Calculated properties

## RhCo (No. 166), at p = 8 GPa
GGA-PBEsol results
volume change: -3.292 %

## ordered AlSe0.5S0.5 (No. 8)
HSE06@PBE results
computed direct band gap: 2.368 eV

## Li6Hf2S7 (C2/c)
SevenNet-0 (machine-learned potential) results
average volume per atom: 18.5 A^3/atom

## Ca2ZrSnO6 (P4/mmm)
rigid-ion Morse (force field) results
remark: without LO-TO splitting
ω_max(Γ): 985 cm^-1

## GaAlO3 (No. 161), uniaxial [0001] strain of -1.5%
GGA-PBEsol results
unit-cell parameter a: 4.906 Å
c lattice constant: 13.01 Å
theoretical density: 5.319 g/cm3
average nearest-neighbour interatomic distance: 1.882 Å
minimum first-shell distance around Ga: 1.913 Å
distance from Ga to its farthest first-shell neighbor: 2.092 Å

## RuVO4 (Cmmm), at 5 GPa
GGA-PBEsol results
electronic density of states near the Fermi level (within about 0.2 eV): 0.581 states/eV per atom

## Na2YAuCl6 (No. 225), at p = 6 GPa
WC results
reciprocal of the direction-averaged inverse hole effective mass: 0.631 mₑ

## Na2CO3 (P63/mmc), +1.5% biaxial strain in the (0001) plane
PET-OMAD-S (machine-learned potential) results
average volume per atom: 12.5 A^3/atom
lab value: unstrained Na2CO3 (C2/m): volume 11.56 Å³/atom (295 K, diffraction)

## delafossite CuYO2 (No. 166)
GGA-PBE results
computed band gap Eg: 2.69 eV
lab value: CuYO2 (phase not stated): optical gap 3.5 eV

## Nb2S5 (No. 59)
RPBE results
remark: doubtful: it includes the strain energy of another functional's geometry
ΔE relative to I4/mmm: -75.94 meV atom⁻¹

## BaSnZr2O6 (No. 25)
GGA-PBEsol results
remark: doubtful
reciprocal of the direction-averaged inverse hole effective mass: 2.286 mₑ

## SnPbSi6 (No. 111), lattice parameters set to SnGeSi6 values
GGA-PBE results
average nearest-neighbour interatomic distance: 2.399 Å
⟨d⟩ from the Pb site to its 4 NNs: 2.568 Å

## rock-salt CsBr (No. 225), -1.5% (001) biaxial strain
PBE+D4 results
lowest optical phonon frequency at Γ (imaginary shown as negative): 67.08 cm^-1

## cubic perovskite BaTiO3, uniaxial [110] strain of -0.5%
GLLB-SC results
effective mass of electrons: 0.77 mₑ
lab value: unstrained BaTiO3 (P4mm): electron mass 6.5 m_e

## GeSi2 (P-3m1), -2% biaxial strain in the (0001) plane
SevenNet-0 (machine-learned potential) results
average volume per atom: 20.8 A^3/atom

## HfWTi3C5 (No. 160), -1.5% biaxial strain in (0001), no Poisson relaxation
GGA-PBEsol results
electronic density of states near the Fermi level (within about 0.2 eV): 0.218 states/eV per atom
energy difference ΔE with respect to the unstrained lattice: 10.56 meV atom⁻¹
average in-plane normal stress (+ tensile, − compressive): -11.20 GPa

## Mn2CoNiSb2 (No. 160)
MACE-MPA-0 (machine-learned potential) results
modulus of rigidity (Hill average): 61.74 GPa
polycrystalline Young's modulus (Hill): 155.8 GPa
c11: 194.8 GPa
c12: 69.24 GPa
c13: 64.22 GPa
c33: 197.1 GPa

## CaPbHf2O6 (No. 123)
TPSS results
remark: doubtful: it includes the strain energy of another functional's geometry
formation energy from the elements: -2.96 eV per atom

## Cd2HgTe3 (No. 119)
Stillinger-Weber (force field) results
bulk modulus B: 43 GPa

## MgZn2O3 (P3m1), P3m1 order with 17% unlike pairs
HSE06@PBE results
computed direct band gap: 2.888 eV
lab value: MgZn2O3 (alloy, P63mc): band gap 3.99 eV (film, optical transmission)

## TiGeSi2N4O2 (No. 1), uniaxial [010] strain of +2%
GLLB-SC results
reciprocal of the direction-averaged inverse hole effective mass: 2.920 mₑ

## BaPbTi2O6 (No. 123)
optB88-vdW results
average volume per atom: 12.7 A^3/atom

## MgLaYO4 (No. 107)
LDA (VWN) results
effective mass of electrons: 0.54 mₑ

## ZnCdCu2F8 (Cccm)
PBE+U results
remark: doubtful: it includes the strain energy of another functional's geometry
relative energy vs. I422 ordering: -2.685 meV atom⁻¹